Calculated properties

We ran r²SCAN on double perovskite Ba₂YSbO₆ and found that its volume is 15.0 Å³ per atom.
We ran r2SCAN+U on barium manganese oxide (Ba₂MnO₄) in I4/mmm and found that its volume is 14.6 Å³ per atom.
When Sr2NiCu in P63/mmc is calculated with rev-vdW-DF2, the volume is 29.8 Å³ per atom.
We ran r²SCAN on CoV2F9 in P-3m1 and found that its volume is 14.2 Å³ per atom.
We ran r²SCAN on Th5PSe4 in I4/m and found that its volume is 26.1 Å³ per atom.
We ran r²SCAN on Mn6ZnGeN2 in P4/mmm and found that its volume is 12.6 Å³ per atom.
When HfMnAl in Imma is calculated with r²SCAN, the volume is 16.6 Å³ per atom.
When Bi₂Ge₂Se₅ in P3̄m1 is calculated with vdW-DF-cx, the volume is 25.4 Å³ per atom.
We ran r2SCAN+rVV10 on ScI2Cl in C2/m and found that its volume is 35.5 Å³ per atom.
When silver cobalt fluoride (AgCoF₅) in C2/c is calculated with HSE, the volume is 14.4 Å³ per atom. Experiment gives it a volume of 13.41 Å³/atom (293 K, diffraction).
When yttrium palladium germanide (Y₂Pd₁₂Ge₇) in P3̄ is calculated with r²SCAN, the volume is 16.5 Å³ per atom.
When barium yttrium manganese oxide (Ba₅Y₈Mn₄O₂₁) in I4/m is calculated with r²SCAN, the volume is 14.5 Å³ per atom.
When CsNaCdS2 in I-4m2 is calculated with r²SCAN, the volume is 28.1 Å³ per atom.
When orthorhombic YAlO₃ is calculated with HSE, the volume is 10.1 Å³ per atom. As measured, YAlO3 (P63/mmc) has a volume of 12.34 Å³/atom (diffraction).
When silver cadmium indium sulfide (AgCd₂InS₄) in Cm is calculated with r2SCAN+rVV10, the volume is 24.6 Å³ per atom.
We ran r²SCAN on Sr(H₂PO₂)₂ in C2/c and found that its volume is 12.7 Å³ per atom. Experimentally, it has a volume of 12.49 Å³/atom (293 K, diffraction).